Computed values

When Mo2HfN3 (C2/m) (C2/m ordered phase, 50% dissimilar pairs) is calculated with DFT (PBEsol), the V/N is 10.4 A^3/atom.

When unstrained GeO2 (rutile, P42/mnm) is measured, the band gap is 4.68 eV (10 K, optical absorption). We ran r2SCAN meta-GGA on rutile GeO2 (under biaxial strain of +1.2% in the (001) plane) and found that its theoretical direct gap E_g,dir is 2.101 eV.

When Mo2VSi6 (Fmmm) (under biaxial strain of +1.5% in the (100) plane) is calculated with DFT (PBE), the V/N is 13.7 A^3/atom.

When PbSnO3 (Amm2) (+2.25% biaxial strain in the (010) plane, other dimensions held) is calculated with PET-MAD-S 1.6 (machine-learned potential), the strain-induced change in total energy is 13.18 meV per atom and the average of the two in-plane principal stresses (tension taken as positive) is 6.351 GPa.

We ran PET-OMAD-S (machine-learned potential) on TiTa2NbAl8 (Imm2) and found that its bulk modulus is 126 GPa.

When Ca4CSI2 (C2/m) is calculated with DFT (PBE), the G_VRH is 23.96 GPa, the VRH Young's modulus is 59.02 GPa, the Poisson's ratio (Hill) is 0.231, the isotropic aggregate V_P is 4.416 km/s and the transverse sound velocity v_t of the polycrystalline aggregate is 2.610 km/s.

We ran DFT (PBE) on BiSb (R3m) (under biaxial strain of +1.5% in the (11-20) plane) and found that its strain-induced change in total energy is 2.772 meV per atom and its average of the two in-plane principal stresses (tension taken as positive) is 0.846 GPa.

We ran GFN1-xTB (tight binding) on ordered W0.25Mo0.75Se2 (Pmm2) (remark: doubtful: it relaxed to a cell whose proportions differ from the given one's by over 8%) and found that its V/N is 19.7 A^3/atom.

We ran DFT-LDA on ZrTiN2Br2 (Pmm2) and found that its formation energy from the elements is -2.12 eV atom⁻¹.

We ran DFT (PBEsol) on ordered AlP0.25Sb0.75 (Pmm2) (under biaxial strain of -1% in the (001) plane) and found that its V/N is 26.6 A^3/atom.

Experiment gives MgZn2O3 (alloy, P63mc) a band gap of 3.99 eV (film, optical transmission). We ran DFT (PBE) on MgZn2O3 (Cmc21) (-1.5% biaxial strain in the (001) plane) and found that its theoretical direct gap E_g,dir is 1.337 eV.

We ran rev-vdW-DF2 on HfZr2TiSe8 (P2/m) (+0.5% biaxial strain in the (100) plane) and found that its V/N is 24.3 A^3/atom.